According to HISS+SOC, MoPt<sub>2</sub>Ag (P4/mmm, no. 123) has a computed E<sub>gap</sub> of 0.00 eV.
At the LDA level, nickel monosilicide (NiSi) (Pmmn, no. 59) (remark: without LO-TO splitting) shows a highest Γ-point phonon frequency of 433 cm^-1. Experiment gives NiSi (Pnma) a highest zone-centre phonon of 398 cm⁻¹ (film, Raman scattering at room temperature).